SiCl$_3$At (Pmn2$_1$), at the lattice parameters of SiBr$_3$At
functional: HSE06+D3
mean NN distance: 2.124 Å
average distance from the Cl site to its first coordination shell: 2.030 Å

Cd$_5$S$_4$Se (R3m)
functional: LAK
hole effective mass m$_h$* harmonically averaged over directions: 0.465 m_0

La2Y3PdPt (P-1)
functional: DFT (r2SCAN)
maximum first-shell bond length around yttrium: 3.034 Å

cesium potassium cadmium arsenide (CsKCd$_2$As$_2$) (P3m1)
functional: hybrid DFT (HSE06)
remark: doubtful: the gap is so narrow that the bands may be inverted
CBM effective mass: 0.05 m_0

calcium magnesium vanadium oxide (CaMgV$_2$O$_7$) (C2)
functional: DFT (PBEsol)
atomic volume: 13.2 Å³/atom
experimental value: CaMgV2O7 (P21/c): volume 12.36 Å³/atom (diffraction)

ZnGe$_3$C$_2$ (P3m1)
functional: DFT (r2SCAN)
atomic volume: 15.5 Å³/atom

Mg$_2$CoSn intermetallic (P6$_3$/mmc), +1% biaxial strain in (0001), no Poisson relaxation
functional: DFT (PBEsol)
average DOS within approximately ±0.2 eV of the Fermi level: 0.604 states/eV per atom
strain energy per atom: 2.802 meV/atom
mean in-plane stress (negative in compression): 2.305 GPa

K2LaRuO6 (potassium lanthanum ruthenium oxide) (Fm-3m, No. 225)
functional: BEEF-vdW
calculated band-gap energy: 0.00 eV

Sn4SiCGe4 (P1), at 4 GPa
functional: GAM
calculated direct band gap: 0.359 eV

KCN (Cc), at a pressure of 1.5 GPa
functional: DFT (r2SCAN)
atomic volume: 20.8 Å³/atom

strontium sulfide (SrS$_3$) (Aea2), +2.4% (001) biaxial strain
functional: vdW-DF3-opt1
calculated direct band gap: 1.033 eV

In3S4 (Cmmm), on the lattice of Sc3S4
functional: hybrid DFT (HSE06)
calculated band-gap energy: 0.00 eV

CsNaInBi intermetallic (R3m)
functional: DFT (PBEsol)
single-crystal elastic constant C13: 7.30 GPa
single-crystal elastic constant C33: 19.30 GPa
single-crystal elastic constant C44: 7.80 GPa
Hill-averaged Poisson ratio: 0.311
isotropic aggregate V$_P$: 2.146 km s⁻¹
polycrystalline transverse sound velocity: 1.123 km s⁻¹

magnesium ruthenium hydride (Mg$_2$RuH$_6$) (Fm$\bar{3}$m), under uniaxial strain of +2% in the [111] direction
functional: DFT (PBEsol)
remark: doubtful: two programs disagree under PBEsol
hole effective mass m$_h$* harmonically averaged over directions: 8.525 m_0

Ni$_5$Cu$_7$ intermetallic (P3m1), +2.4% (0001) biaxial strain
functional: PET-OMat-S (machine-learned potential)
atomic volume: 11.7 Å³/atom

Mn3PtPdNi7 (Pmmm)
functional: DFT (PBEsol)
atomic volume: 11.7 Å³/atom

SnSi3Se8 (C2)
functional: hybrid DFT (HSE06)
calculated band-gap energy: 2.68 eV

scandium lead tantalum oxide (ScPb$_2$TaO$_6$) (P4/mcc)
functional: DFT (PBEsol)
atomic volume: 13.2 Å³/atom

Al$_2$GaIn$_3$Sb$_5$P (Cm)
functional: DFT (r2SCAN)
mean distance between the antimony site and the 4 closest atoms: 2.738 Å

Sc4CdCu2Zn (R-3m), +0.75% biaxial strain in the (0001) plane
functional: DFT (r2SCAN)
atomic volume: 18.8 Å³/atom

Pt$_2$RhAl$_3$ intermetallic (P4/mmm)
functional: PET-OMAD-S (machine-learned potential)
lowest optical phonon frequency at Γ (imaginary shown as negative): 56.27 1/cm

SnGe11 (C222)
functional: PET-OMat-S (machine-learned potential)
lowest optical phonon frequency at Γ (imaginary shown as negative): 58.26 1/cm

WRu$_8$ intermetallic (I4/mmm)
functional: PET-OMAD-S (machine-learned potential)
atomic volume: 13.6 Å³/atom

Mg2ScNbO6 (Fm-3m)
functional: DFT (LDA)
atomic volume: 12.0 Å³/atom

praseodymium bromide (PrBr$_3$) (Cmcm)
functional: rev-vdW-DF2
atomic volume: 29.7 Å³/atom
experimental value: PrBr3 (P63/m): volume 29.59 Å³/atom (diffraction)

D024 Pt$_3$Ti (P6$_3$/mmc), +3.38% shear, axes [0001] and [11$\bar{2}$0]
functional: hybrid DFT (HSE06)
calculated band-gap energy: 0.00 eV

titanium hafnium nitride (TiHfN$_2$) (R$\bar{3}$m)
functional: PBEsol+DMFT
largest long-lived d-shell local moment in the paramagnetic state: 0.125 μB
largest equal-time local magnetic moment of any d shell: 1.452 μB
quasiparticle mass enhancement: 1.172

In$_4$S$_3$Se$_2$Te (Cm)
functional: HSEsol
calculated band-gap energy: 0.00 eV

LuCu6S8 (Fm-3m)
functional: PBEsol+DMFT
largest long-lived d-shell local moment in the paramagnetic state: 0.013 μB
largest equal-time local magnetic moment of any d shell: 0.380 μB
quasiparticle mass enhancement: 1.003

ruthenium gallium boride (Ru$_3$Ga$_2$B$_2$) (Cmmm), +3.6% uniaxial deformation along [001], cell otherwise fixed
functional: hybrid DFT (HSE06)
average DOS within approximately ±0.2 eV of the Fermi level: 0.325 states/eV per atom
strain energy per atom: 19.04 meV/atom
tension-positive uniaxial stress: 14.44 GPa

AgNi2IO6 (R3), -2% biaxial strain in the (0001) plane
functional: PBEsol+DMFT
remark: not the ground state
largest long-lived d-shell local moment in the paramagnetic state: 1.905 μB
largest equal-time local magnetic moment of any d shell: 1.935 μB

CsVCl3 (P63/mmc)
functional: PBEsol+U
remark: doubtful
net spin moment: 0.60 Bohr magnetons per atom